How well do first-principles methods describe RbInMo2O8 (P-3m1)?

Lattice constant a
- calculated, r²SCAN: 5.855 Å
- calculated, HSE06: 5.855 Å
- experiment: 5.817 Å (diffraction)

Lattice constant c
- calculated, HSE06: 7.78 Å
- calculated, r²SCAN: 7.597 Å
- experiment: 7.623 Å (diffraction)

Volume
- calculated, SevenNet-0 (machine-learned potential): 20.15 Å³/atom
- calculated, r²SCAN: 18.78 Å³/atom
- calculated, AFQMC on the volume (with the RPA's size correction): 18.52 Å³/atom
- calculated, PET-MAD-S 1.6 (machine-learned potential): 18.77 Å³/atom
- calculated, PBEsol: 18.64 Å³/atom
- calculated, HSE06: 19.33 Å³/atom
- calculated, LDA: 17.42 Å³/atom
- experiment: 18.62 Å³/atom (diffraction)